Calculated properties

[optB86b-vdW] Ti2PbGeO6 (space group Fm-3m, #225), at 8 GPa: calculated Eg = 1.75 eV
[AM05] Au2Pt7 (space group P-31m): cell volume per atom = 15.3 Å³ per atom
[SevenNet-l3i5 (machine-learned potential)] VRh3 (space group P63/mmc): heat of formation = -0.36 eV/atom
[WC] AlCuNiIr (space group Pmmm, #47) (remark: doubtful: it includes the strain energy of another functional's geometry): heat of formation = -0.37 eV/atom
[GGA-PBEsol] AlCo3 (space group Pm-3m) (remark: doubtful): crystallographic density Dx = 7.697 g/cc, mean distance to the closest neighbouring atom = 2.496 Å, mean Al-site bond distance (CN = 12) = 2.496 Å
[HSE] calcite-type GaBO3 (space group R-3c), on the lattice of IrBO3: calculated smallest direct gap = 5.357 eV, median optical transition energy = 12.90 eV
[mBJ] TlKO (space group C2/m, #12), -1.2% uniaxial strain along [010]: orientationally averaged effective hole mass (harmonic average) = 1.540 m0
[GGA-PBEsol] RhFeTaTi (space group F-43m, #216) (remark: without LO-TO splitting): highest optical phonon frequency at Γ = 229 1/cm
[TPSS] Cu2ZnMgN (space group P4/mmm, #123): N(E) within ~0.4 eV of EF = 0.342 states/eV per atom
[PET-OMat-S (machine-learned potential)] CuLa2BaS5 (space group I4/mcm, #140): elastic constant C44 = 24.79 GPa, isotropic Poisson ratio (VRH) = 0.302, polycrystalline longitudinal elastic wave velocity vl = 4.351 km/s, transverse sound velocity vt of the polycrystalline aggregate = 2.318 km/s, elastic Debye temperature θD = 267.4 K
[LDA] TiSnSe4 (space group P-42c, #112): reflectivity R(λ = 589 nm) = 38.34 %, real refractive index (589 nm) = 3.618, imaginary refractive index (589 nm) = 1.465, real refractive index (193 nm) = 1.624, imaginary refractive index (193 nm) = 1.349
[HSE] MnSr2Ge2OS6 (space group P-42_1m, #113), spins ferromagnetic: largest local magnetic moment (spin contribution) = 4.428 μB
[HSE] Pt (space group R-3m, #166), +2% biaxial strain in the (0001) plane: cell volume per atom = 15.5 Å³ per atom; vs measured: unstrained Pt (Fm-3m): volume 15.09 Å³/atom (diffraction)
[vdW-DF] Pt3Mo (space group P6_3/mmc, #194): cell volume per atom = 16.2 Å³ per atom
[r²SCAN] Sn3Ge2Si7 (space group P3m1), +2% biaxial strain in the (11-20) plane, other dimensions held (remark: doubtful: the gap is so narrow that the bands may be crossed or inverted): calculated Eg = 0.13 eV
[HSEsol] In3Cu2Co (space group P-3m1, #164): N(E) within ~0.2 eV of EF = 0.255 states/eV per atom